Simulation summary

PbGeC2 (P-4m2), +1% uniaxial strain along [110] | PBEsol | V/N: 14.9 Å³ per atom
I-aurous bromide, +3% biaxial strain in the (001) plane | PBE+D3(BJ) | V/N: 29.2 Å³ per atom [measured: unstrained AuBr (I41/amd): volume 27.85 Å³/atom (diffraction)]
Na2Ni3NbO8 (R-3m) | PBE+U | V/N: 12.0 Å³ per atom
CLi (Immm), -2.4% biaxial strain in the (001) plane | CHGNet 0.3.0+D3(BJ) (machine-learned potential) | V/N: 11.4 Å³ per atom [measured: unstrained CLi (Immm): volume 11.99 Å³/atom (diffraction)]
C2CaCdO6 (R-3), +1.5% biaxial strain in the (10-10) plane | PBEsol | V/N: 12.0 Å³ per atom
InO7Si2Y (C2) | r2SCAN | V/N: 12.5 Å³ per atom
Cu4KSe3 (P4/mmm) | revPBE | V/N: 20.9 Å³ per atom
C2SiTa (P3m1), -0.5% biaxial strain in the (0001) plane | PET-OMat-S (machine-learned potential) | V/N: 12.3 Å³ per atom
39R-SiC (R3m) | PBEsol | V/N: 10.4 Å³ per atom [measured: SiC (P3m1): volume 10.34 Å³/atom (diffraction)]
InAuS3 (C2/c), +2.4% biaxial strain in the (100) plane | PBE | V/N: 23.7 Å³ per atom
ClCuLaN (R3m) | PET-MAD-S 1.6 (machine-learned potential) | V/N: 22.9 Å³ per atom
tetragonal potassium hexabromostannate(IV), +2.4% biaxial strain in the (001) plane | PBE | V/N: 36.4 Å³ per atom
CHf2N (P4/mmm) | PBE | V/N: 12.2 Å³ per atom
WC3O8 (C2), at 8 GPa | MACE-MPA-0 (machine-learned potential) | V/N: 9.1 Å³ per atom
Ni10Si3Zn3 (Amm2), +1.5% biaxial strain in the (010) plane | MACE-MPA-0 (machine-learned potential) | V/N: 11.4 Å³ per atom
AlFeMg3O6 (R3m) | PBE+U | V/N: 11.1 Å³ per atom
ordered In0.25Ga0.75Se0.625S0.375 (P3m1), at 1.5 GPa | PBE+D3(BJ) | V/N: 23.6 Å³ per atom
ZrTaC2 (P4/mmm) | MACE-MPA-0 (machine-learned potential) | V/N: 12.1 Å³ per atom
Cr3AgN (P-4m2) | r2SCAN | V/N: 13.2 Å³ per atom
FeNi6Pt (P4/mmm), +3% uniaxial strain along [110] | PBE | V/N: 11.8 Å³ per atom
F9NaPbV2 (C2/c) | PBE+U | V/N: 14.1 Å³ per atom
orthorhombic CuO2Sr | LDA | V/N: 13.6 Å³ per atom
AgCuCl2 (R3m), at 6 GPa | MS2 | V/N: 19.0 Å³ per atom
ordered KTa0.5Nb0.5O3 (P4/mmm) | SevenNet-l3i5 (machine-learned potential) | V/N: 13.2 Å³ per atom
ZnCr2Se4 (Fd-3m), -0.8% uniaxial strain along [111] | PBE | V/N: 21.1 Å³ per atom
BClHfN2 (I-4m2) | vdW-DF-cx | V/N: 13.4 Å³ per atom
AlC2Ta3 (P63/mmc), +2% biaxial strain in the (0001) plane | PBEsol | V/N: 13.4 Å³ per atom [measured: unstrained AlC2Ta3 (P63/mmc): volume 13.32 Å³/atom (293 K, diffraction)]
BaNiHfO4 (I4mm) | PET-OMat-S (machine-learned potential) | V/N: 13.6 Å³ per atom
Co3K2O4 (C2/c) | PBE+U | V/N: 15.0 Å³ per atom
orthorhombic ZnSiN2 (Pna21) | PBE | V/N: 10.6 Å³ per atom
ordered In0.5Al0.5As0.5Sb0.5 (P3m1), -0.5% uniaxial strain along [11-20] | PET-OMat-S+D3(BJ) (machine-learned potential) | V/N: 28.5 Å³ per atom
PbZnSSe (Pmm2) | PET-MAD-S 1.6 (machine-learned potential) | V/N: 28.3 Å³ per atom